First-principles data

cotunnite-type SnCl2 in Pnma, Sb substituting for Sn, 1 in 8 | vdW-DF-cx | M_tot per cell 1 μ_B | maximum spin magnetic moment on a single atom 0.672 μ_B
M'-YTaO4 in P2/c | GGA-PBE | cell length a 5.147 Å | lattice constant b 5.534 Å | unit-cell parameter c 5.333 Å | density ρ 7.346 g/cm^3 | mean nearest-neighbour distance 1.990 Å | angle between the a and c axes of the conventional cell 96.52 ° [expt.: a = 5.108 Å (powder XRD, on the paper's own axes); YTaO4 (M' monoclinic, P2/c): density = 7.55 g/cm³ (lightly doped phosphor)]
PbBi intermetallic in P4/mmm | WC | theoretical E_g 0.00 eV
Mg2SnSiN4 in C2, point defect Ga_Si, 1 out of 4 | GGA-PBEsol | M_tot per cell 0.998 μ_B | maximum spin magnetic moment on a single atom 0.140 μ_B
hafnium titanium oxide HfTiO4 in I-4m2, point defect Pd_Ti, 1 out of 5 | GGA-PBEsol | cell length a 3.897 Å | unit-cell parameter c 10.02 Å | doped-site bond distance d_avg, averaged over the 6 nearest neighbours 2.008 Å | volumetric strain based on volume per atom 0.518 %
palladium nickel silicide PdNiSi2 in Pmm2, (110) slab, d_slab = 11.4 Å | GGA-PBEsol | average DOS within approximately ±0.2 eV of the Fermi level 0.243 states/eV per atom
tantalum niobium phosphide TaNb3P4 in Pmm2, point defect Zr_Nb (site 3 of 3), biaxial ε_∥ = -1.2% on (010) ≡ {100}_tet, doping level 1/12 | GGA-PBEsol | cell length a 3.274 Å | lattice constant b 3.375 Å | unit-cell parameter c 11.14 Å | doped-site bond distance d_avg, averaged over the 6 nearest neighbours 2.564 Å | volumetric strain based on volume per atom 0.604 %
SbVSe4 in P2/m, ultrathin sheet, 2-layer slab | GGA-PBE | total magnetic moment per atom 0.09 μB/atom
Sn2Ge5Si in P3m1, point defect v_Ge^0 (site 5 of 5), biaxial ε_∥ = -2.4% on (0001), 32 atoms/cell | GGA-PBEsol | average nearest-neighbor outward relaxation at the defect site -0.538 Å | max. displacement of host atoms 1.921 Å
VPtNi intermetallic in Imm2, (100) slab, d_slab = 5.3 Å | GGA-PBEsol | average DOS within approximately ±0.2 eV of the Fermi level 1.604 states/eV per atom
SnGeSe2 in Pmc21, ultrathin sheet, 2-layer slab | rev-vdW-DF2 | cleavage energy 0.54 J m⁻²
TaNi3 intermetallic in Pmmn, (100) slab, d_slab = 8.4 Å | GGA-PBEsol | average DOS within approximately ±0.2 eV of the Fermi level 0.670 states/eV per atom
indium gallium selenide InGaSe2 in P3m1, ultrathin sheet, layer count 1 | PBE+D3(BJ) | cleavage energy 0.30 J m⁻²
Bi2Sb2SeTe5 in Cm, point defect v_Bi^0 (site 1 of 2), simulation box of 30 atoms | PBE+D3(BJ) (remark: doubtful: the moment doesn't fit the electron count, so bands are partly filled on this k-mesh) | theoretical widest band gap in the vicinity of the Fermi level 0.335 eV | theoretical energy separation between the highest filled and lowest empty states 0.000 eV
CdI2-type HfS2 | r²SCAN+rVV10 | atomic volume 22.4 Å^3/atom
alpha-SnO, point defect H_O, 12.5% H-doped, under -0.75% (001) epitaxial strain | r²SCAN+D3(BJ)-ATM | average DOS within approximately ±0.4 eV of the Fermi level 0.171 states/eV per atom
CsICl2 in R-3m, point defect Te_I, 1 out of 8 | GGA-PBEsol | ΔE_sub 1.22 eV
B1 HfC, (001) slab, d_slab = 4.6 Å | r²SCAN | average DOS within approximately ±0.2 eV of the Fermi level 0.097 states/eV per atom
scandium titanium nitride ScTiN2 in R-3m, point defect v_Sc^0, simulation box of 28 atoms | PW91 | average DOS within approximately ±0.4 eV of the Fermi level 0.237 states/eV per atom
Hf6ZrTiC2N6 in Pm, point defect C_N^0 (site 1 of 6), 32-atom supercell, referenced to the pure elements | GGA-PBE | formation enthalpy 1.23 eV
Fe2PtNi in Pmmm | GGA-PBE | cell length a 2.654 Å | lattice constant b 3.668 Å | unit-cell parameter c 5.229 Å | density ρ 11.92 g/cm^3 | mean nearest-neighbour distance 2.522 Å | shortest interatomic distance 2.449 Å
HfSiC2 in R3m, point defect v_Si^0, simulation box of 28 atoms | GGA-PBE | average nearest-neighbor outward relaxation at the defect site 0.447 Å | max. displacement of host atoms 0.545 Å
tantalum niobium phosphide TaNbP2 in Imm2, (010) slab, d_slab = 6.7 Å | GGA-PBE | surface energy 2.62 J m⁻²
Pt2Mo-type VNi2, (001) slab, d_slab = 3.8 Å | LDA | surface energy 3.65 J m⁻²
Pb3Sn3S3Te2Se in Cm | GGA-PBEsol | bulk elastic modulus 47 GPa
ZrNi5 intermetallic in F-43m, point defect Cu_Ni (16-fold site), 1 out of 20 | GGA-PBE (remark: doubtful) | average DOS within approximately ±0.4 eV of the Fermi level 0.947 states/eV per atom
NbPt2 in Immm, (010) surface, 4.0 Å film | MACE-MPA-0 (machine-learned potential) | surface energy 2.19 J m⁻²
GaAl4P5 in Imm2 | r²SCAN+rVV10 | formation energy -0.69 eV atom⁻¹
indium aluminum nitride InAlN2 in Cm | r²SCAN+D3(BJ) | theoretical widest band gap in the vicinity of the Fermi level 1.642 eV | theoretical energy separation between the highest filled and lowest empty states 1.642 eV [expt.: Al0.5In0.5N (alloy, wurtzite, P63mc): optical gap = 2.56 eV (film, sputtered on sapphire, degenerate n-type 10^20-10^21 cm-3, Burstein-Moss shifted)]
Co2PtNi2 intermetallic in R3m | MACE-MPA-0 (machine-learned potential) | atomic volume 12.2 Å^3/atom
rocksalt HfN in Fm-3m, point defect v_N^0, hafnium-rich, 32 atoms/cell | PET-MAD-S 1.6 (machine-learned potential) | formation enthalpy -0.56 eV
La2Ti2SiO9 in C2/m, point defect v_La^0 (7-fold site), simulation box of 28 atoms | GGA-PBEsol | M_tot per cell 2.999 μ_B | maximum spin magnetic moment on a single atom 0.620 μ_B